BaTiO3 (Amm2), at 5 GPa
functional: GW (G0W0@PBE)
computed band gap Eg: 3.38 eV
expt.: BaTiO3 (perovskite, P4mm) at ambient pressure: band gap = 3.3 eV (approximate)

hexagonal iridium silicide Ir2Si (P63/mmc, no. 194), under 20 GPa
functional: rSCAN
computed band gap Eg: 0.00 eV

trigonal magnesium beryllium nitride MgBe2N2 (P-3m1, no. 164)
functional: GW (G0W0@LDA)
computed band gap Eg: 5.92 eV

rhombohedral cadmium manganese sulfide CdMn4S5 (R-3m, no. 166), (0001) biaxial strain, ε∥ = +1.5%, ε⊥ = 0
functional: PW91
computed band gap Eg: 0.00 eV

rhombohedral K2MgC2O6 (R-3m, no. 166)
functional: HSE06 hybrid DFT
computed band gap Eg: 6.07 eV

BAl3N4 (P-43m)
functional: GW (G0W0@PBE)
computed band gap Eg: 4.63 eV

wurtzite SiGe
functional: HSE06 hybrid DFT
computed band gap Eg: 1.07 eV
expt.: Si0.5Ge0.5 (alloy, amorphous): optical gap = 1.45 eV (film, hydrogenated a-Si,Ge:H, about 50 at.% Ge, glow discharge, Tauc plot)

cubic ZrO2 (Fm-3m)
functional: PBE0@PBE
computed band gap Eg: 6.12 eV
expt.: band gap = 5.8 eV (cubic fluorite, indirect)

hexagonal tungsten molybdenum nitride W4MoN5 (P-6m2, no. 187), uniaxial strain ∥ [0001]: +0.5%
functional: optB88-vdW
computed band gap Eg: 0.00 eV

Sn3Ge3N8 (R3)
functional: DFT-LDA
computed band gap Eg: 0.82 eV

2H-silicon carbide (P63mc, no. 186)
functional: GW (G0W0@PBE)
computed band gap Eg: 3.13 eV
expt.: band gap = 3.2 eV (2H)

orthorhombic SrMgHfZrO6 (Pmm2, no. 25), under 8 GPa
functional: HSE06@PBE
computed band gap Eg: 4.47 eV

tetragonal barium calcium titanium oxide BaCaTi2O6 (P4/mmm, no. 123), (001) biaxial strain, ε∥ = +1.5%, ε⊥ = 0
functional: HSE06+D3(BJ)
computed band gap Eg: 3.24 eV

monoclinic SnC3O8 (C2, no. 5), lattice fixed to that of GeC3O8
functional: HSE06 hybrid DFT
computed band gap Eg: 5.06 eV

Ga2BiSb3Te9, sheet
functional: revTPSS
computed band gap Eg: 0.31 eV

Zr2WTiSe8, sheet
functional: WC
computed band gap Eg: 0.00 eV

CdSn2ZnO4 (Imm2)
functional: DFT-LDA
computed band gap Eg: 0.79 eV

baddeleyite-type titania, under 12 GPa
functional: r2SCAN meta-GGA
computed band gap Eg: 2.58 eV
expt.: TiO2 (phase not stated) at ambient pressure: band gap = 3.0 eV (298 K)

Au3InSn4 (P-3m1)
functional: LAK
computed band gap Eg: 0.00 eV

In2SeS, 2D sheet, +4% in-plane uniaxial strain perpendicular to the shortest lattice vector, other dimensions fixed
functional: PBE0@PBE
computed band gap Eg: 2.85 eV

trigonal scandium copper aluminum oxide ScCu2AlO4 (P-3m1, no. 164)
functional: HSE03
computed band gap Eg: 3.28 eV

GeBiInS4, 2D sheet
functional: HSEsol
computed band gap Eg: 0.79 eV

rhombohedral rhodium platinum boride Rh5PtB6 (R32, no. 155)
functional: DFT (PBE)
computed band gap Eg: 0.00 eV

tetragonal barium calcium hafnium oxide BaCaHf2O6 (P4/mmm, no. 123), lattice fixed to that of SrCaHf2O6
functional: r2SCAN meta-GGA
computed band gap Eg: 4.20 eV

tetragonal lutetium scandium aluminum oxide LuScAl2O6 (P4/mmm, no. 123), under 2.5 GPa
functional: SCAN
computed band gap Eg: 2.19 eV

monoclinic hafnium tin sulfide HfSnS4 (P2/m, no. 10), +3% (100) biaxial strain
functional: DFT (PBEsol)
computed band gap Eg: 0.00 eV

orthorhombic potassium scandium zirconium oxide KScZr2O6 (Pmm2, no. 25)
functional: DFT (PBE)
computed band gap Eg: 3.02 eV

trigonal SbTaAs2Cl2 (P3m1, no. 156), under 4 GPa
functional: DFT (PBE)
computed band gap Eg: 0.00 eV

rhombohedral cesium hexafluorobismuthate (CsBiF6) (R-3, no. 148), sheared by +3.6% between the [1-100] and [0001] axes
functional: HSE06@PBE
computed band gap Eg: 5.07 eV

Ba2ZrTiO6 (Fm-3m), at 10 GPa
functional: DFT (PBE)
computed band gap Eg: 2.41 eV
expt.: Ba2ZrTiO6 (alloy, Pm-3m) at ambient pressure: band gap = 3.3 eV (diffuse reflectance)

cubic AgCuNiBi intermetallic (F-43m, no. 216), lattice fixed to that of AgCuNiSn
functional: DFT (PBE)
computed band gap Eg: 0.00 eV

antiperovskite tetrairon nitride
functional: BLYP
computed band gap Eg: 0.00 eV